First-principles data

zincblende beryllium telluride by HSE06 hybrid DFT => computed min. direct gap 4.472 eV [experiment: smallest direct gap = 4.1 eV (298 K)]
TiSn2Si3O12 (P2), -1% biaxial strain in the (100) plane by rigid-ion Morse (force field) => strain energy per atom 0.420 meV per atom, mean in-plane normal stress in the tension-positive convention -0.418 GPa
MoTe2 (P21/m), -1% uniaxial strain along [010] by r2SCAN+D3(BJ) => a 6.330 Å, unit-cell edge length b 3.459 Å, c-axis lattice parameter 14.14 Å, theoretical density 7.548 g/cm^3, average distance from each atom to its closest neighbor 2.730 Å, minimum first-shell distance around Te 2.691 Å [experiment: MoTe2 (1T' monoclinic, P21/m): a = 6.339, b = 3.466, c = 13.844 Å (X-ray diffraction, on the paper's own axes); unstrained MoTe2 (β, monoclinic, P21/m): density = 7.67 g/cm³]
carbon (Fd-3m), ε_biax = -1.5% in the (001) plane by r2SCAN meta-GGA => static dielectric constant ε_0 6 [experiment: unstrained C (diamond, Fd-3m): static permittivity = 5.7 (CVD)]
ZrO2 (P42/nmc), +1% uniaxial strain along [110] by GW (G0W0@PBE) => computed min. direct gap 5.549 eV [experiment: ZrO2 (tetragonal, P42/nmc): smallest direct gap = 5.87 eV (film, nanostructure, 5 nm layers in Al2O3 nanolaminate, Al2O3 absorption subtracted, optical transmission and reflection)]
GaAlAs2 (P3m1) by DFT (PBE) => lowest optical-branch frequency at the BZ center (negative for an imaginary mode) 51.08 cm^-1
Al2GaIn3N6 (Cm) by DFT (PBEsol) => a 12.24 Å, unit-cell edge length b 3.317 Å, c-axis lattice parameter 7.943 Å, theoretical density 5.883 g/cm^3, average distance from each atom to its closest neighbor 1.981 Å, conventional-cell β 104.8 °
orthorhombic tridymite (silicon dioxide) (C222_1), ε_biax = +2% in the (001) plane by BKS (force field) (remark: without LO-TO splitting) => highest-frequency Γ mode without LO–TO splitting 1268 cm^-1 [experiment: unstrained SiO2 (P42/mnm): highest zone-centre phonon = 966.2 cm⁻¹ (Raman)]
ordered Zr0.5Ti0.5O2 (P-4m2) by WC => formation energy -3.3 eV atom⁻¹ [experiment: ZrTiO4 (Pbcn): formation enthalpy = -2024.1 kJ/mol (298 K)]
In2GaAlSb4 (P3m1) by DFT (PBE) => cell volume per atom 33 Å3/atom
Mg4O7Zn3 (R-3m), ε_biax = -1.2% in the (0001) plane by r2SCAN meta-GGA => m_e* 0.39 mₑ
tin(IV) sulfide, 2D sheet by DFT (PBEsol) => m_e* 0.37 mₑ
barium carbonate (Pnma) by DFT (PBE) => cell volume per atom 17 Å3/atom [experiment: volume = 15.22 Å³/atom (diffraction)]
LaCrO3 (R-3c), +0.75% uniaxial strain along [0001] by DFT (PBEsol) => a 5.466 Å, c-axis lattice parameter 13.22 Å, theoretical density 6.959 g/cm^3, average distance from each atom to its closest neighbor 2.043 Å, minimum first-shell distance around La 2.415 Å, longest La–neighbour distance in the first coordination sphere 2.728 Å [experiment: unstrained LaCrO3 (R-3c): a = 5.53, c = 13.354 Å (diffraction); unstrained LaCrO3 (perovskite, Pnma): density = 6.74 g/cm³]
HgZnS2 (P63mc) by HSE06@PBE => computed band gap E_g 1.4 eV
AuScSi (P-6m2) by DFT (PBEsol) (remark: doubtful: the average over energy may be far from the value at the Fermi level itself, and can even change the other way) => DOS within ~0.2 eV of E_F 0.370 states/eV per atom